Si5GeAs3P3, two-dimensional crystal | DFT (PBE) | electron affinity (EA): 3.9 eV
Zr3PtSe8, two-dimensional crystal | DFT (PBEsol) | electron affinity (EA): 5.1 eV
MgS (P63mc), (10-10) surface, 3.4 Å film | DFT (PBEsol) | electron affinity (EA): 2.2 eV
LiCl, (10-10)-oriented slab, about 14 Å thick, with I for the outermost Cl | HSE06@PBE | electron affinity (EA): 2.0 eV
(11-20)-oriented ZnHg2S2Se surface (P3m1), 6.2 Å film | DFT (PBE) | electron affinity (EA): 4.5 eV
4H-Ge (P63/mmc), (0001) surface, 19.7 Å film, hydrogen-capped | DFT (PBE) | electron affinity (EA): 4.1 eV
(110)-oriented zinc-blende SiGe surface (F-43m), 13.7 Å film, hydrogen-capped | AM05 | electron affinity (EA): 3.4 eV
(001)-oriented rock-salt ScN surface, 6.8 Å film | r²SCAN+D3(BJ) | electron affinity (EA): 3.1 eV
YAlO3 (R-3c), (11-20) surface, 10.6 Å film | WC | electron affinity (EA): 2.4 eV
orthorhombic GeS, two-dimensional crystal, 3 layers | DFT (PBE) | electron affinity (EA): 3.5 eV; vs lab value: GeS (Pnma): electron affinity = 4.11 eV (photoemission ionisation energy minus band gap)
In2TeS, two-dimensional crystal | HSE06 hybrid DFT (remark: doubtful) | electron affinity (EA): 3.9 eV
(11-20)-oriented Al3P2As surface (P3m1), 5.9 Å film | r2SCAN meta-GGA | electron affinity (EA): 5.1 eV